PBE predicts that In substituting for Au in ScAuGe (space group P63mc) (1 in 12) has a length of lattice vector a of 4.401 angstrom, a unit cell dimension c of 6.862 angstrom, an average of the 7 shortest interatomic distances from the doping site of 2.872 angstrom and a change in average atomic volume of 0.853 %. PBE predicts that a (0 0 1)-oriented surface of CoSbS (cobalt sulfoantimonide) (space group P213, No. 198) (11.7 Å film) has a conduction band minimum below the vacuum level of 4.5 eV. PBEsol gives VNbS4 (space group Cmmm, No. 65) a cell volume per atom of 18 Å³/atom. PBE predicts that the (001) surface of Ta3GeSi5 (space group C2) (19.9 Å film) has a surface energy of 2.4 J/m^2. PBEsol predicts that the (110) surface of PbSi5 (space group C2/m) (11.6 Å film) has a surface energy of 1.1 J/m^2. PBE+D3(BJ) predicts that a two-dimensional structure of Sb2STe2 (space group R3m, No. 160) (3 layers) (remark: doubtful) has a conduction band minimum below the vacuum level of 3.9 eV. PBEsol gives WMo3Pt2Ag2 (space group Pm, No. 6) a formation energy per atom of 0.2 eV per atom. MACE-MPA-0 (machine-learned potential) predicts that the (11-20) surface of ScZnAlO4 (space group R3m) (8.1 Å film) has a surface energy of 0.4 J/m^2. PBEsol+D3(BJ) predicts that Cd3F2BrCl3 (space group Fmm2, No. 42) has a cell volume per atom of 27 Å³/atom. PBE gives a two-dimensional structure of InCl (indium monochloride) an ionization potential (IP) of 5.2 eV. PBE+D3 gives CdZnCl4 (space group C2/m, No. 12) (remark: doubtful: it includes the strain energy of another functional's geometry) a formation energy per atom of -1.2 eV per atom. PBE+D3(BJ) gives P incorporated on the Te sublattice in tetradymite-type Sb2SeTe2 (under +2% of biaxial strain in the (0001) plane, 25% P) a length of lattice vector a of 4.272 angstrom, a unit cell dimension c of 26.78 angstrom, an average of the 3 shortest interatomic distances from the doping site of 2.754 angstrom and a change in average atomic volume of -6.555 %. PBEsol gives a two-dimensional structure of 10H-lead diiodide (2 layers) an ionization potential (IP) of 6.4 eV. When MgZn2O3 (alloy, P63mc) is measured, the band gap is 3.99 eV (film, optical transmission). PBE+D3(BJ) gives MgZn2O3 (space group P3m1) a computed energy gap of 1.2 eV. r2SCAN gives a two-dimensional structure of BiSbS3 (space group P21/m, No. 11) (1 layer) an ionization potential (IP) of 6.1 eV. PBE gives VNbO4 (space group F222, No. 22) a DOS within ~0.4 eV of E_F of 0.518 states/eV per atom, a degree of spin polarisation around E_F of 87.59 % and a max. atomic spin moment m_s of 1.357 μB.